La₁₃Nd₆O₂₈ (lanthanum neodymium oxide) (R3̄m, no. 166)
functional: r²SCAN
volume: 16.2 Å³/atom

BiSc₃O₆ (bismuth scandium oxide) (Ia3̄, no. 206)
functional: r²SCAN
volume: 13.1 Å³/atom

NaAgSiS₃ (Cc, no. 9)
functional: r2SCAN+rVV10
volume: 22.3 Å³/atom

Mn-Co-Pt compound MnCo₅Pt₄ (C2, no. 5)
functional: r²SCAN
volume: 13.2 Å³/atom

NaZr₂N₃ (sodium zirconium nitride) (P3̄m1, no. 164)
functional: r²SCAN
volume: 12.9 Å³/atom

Ta-Co-Zn compound Ta₃Co₄Zn (Im3̄m, no. 229)
functional: r²SCAN
volume: 13.8 Å³/atom

InSe (indium monoselenide) (R3̄m, no. 166)
functional: r2SCAN+rVV10
volume: 29.6 Å³/atom

CaCd(AsO4)(OH) (P212121)
functional: r²SCAN
volume: 12.4 Å³/atom

RaSnO3 (P63/mmc)
functional: r²SCAN
volume: 15.7 Å³/atom

Ag₅Au₂In₅(SO₄)₁₂ (P2/m, no. 10)
functional: HSE06
volume: 15.1 Å³/atom

MgTi₄C₃N₂ (P3m1, no. 156)
functional: r²SCAN
volume: 10.4 Å³/atom

Y₄Pt₂N (yttrium platinum nitride) (Fd3̄m, no. 227)
functional: r²SCAN
volume: 20.6 Å³/atom

LuAgCu₃In₃Si₄S₁₆ (P4̄, no. 81)
functional: r²SCAN
volume: 22.6 Å³/atom

RbCr₃O₅ (rubidium chromium oxide) (P2₁/m, no. 11)
functional: r²SCAN
volume: 11.7 Å³/atom

Th₄Ge₃Bi (R3̄m, no. 166)
functional: r2SCAN+rVV10
volume: 29.4 Å³/atom

RhBe4Ga (F-43m)
functional: r²SCAN
volume: 9.5 Å³/atom

WRe7 (Fm-3m)
functional: r²SCAN
volume: 14.9 Å³/atom

YbPdAuIn (F-43m)
functional: PBEsol
volume: 19.4 Å³/atom

KMgAs (potassium magnesium arsenide) (P4/nmm, no. 129)
functional: optB86b-vdW
volume: 26.5 Å³/atom

Ag₅Cl (silver chloride) (P3̄m1, no. 164)
functional: r²SCAN
volume: 18.1 Å³/atom

La2MgMnO6 (P21/c)
functional: r2SCAN+U
volume: 11.7 Å³/atom

Sc2HfCo4Ge2Si2 (Immm)
functional: r²SCAN
volume: 14.3 Å³/atom

Ni₂V₈O₁₅ (nickel vanadium oxide) (C2/c, no. 15)
functional: r²SCAN
volume: 9.8 Å³/atom

Ti₁₂AgC₈O₈ (R3̄m, no. 166)
functional: r²SCAN
volume: 11.7 Å³/atom

BaSn2O5 (C2/c)
functional: HSE06
volume: 16.5 Å³/atom

rutile tantalum dioxide (P4₂/mnm, no. 136)
functional: r²SCAN
volume: 11.7 Å³/atom
experiment: TaO2 (I41/a): volume 11.31 Å³/atom (diffraction)

Y2Sc3Ru4 (I4/mmm)
functional: r²SCAN
volume: 19.0 Å³/atom

Ni-In compound NiIn₃ (Cm, no. 8)
functional: r²SCAN
volume: 21.5 Å³/atom

Ni₄GeAs₃ (P6₃/mmc, no. 194)
functional: r2SCAN+rVV10
volume: 13.8 Å³/atom

NaYb₂HfTa₇C₉ (R3m, no. 160), spin-restricted
functional: r²SCAN
volume: 13.4 Å³/atom

AlVO₄ (aluminum vanadate) (I4̄3d, no. 220)
functional: r²SCAN
volume: 18.0 Å³/atom

MgB₁₆N₁₆ (P2/m, no. 10)
functional: r²SCAN
volume: 10.4 Å³/atom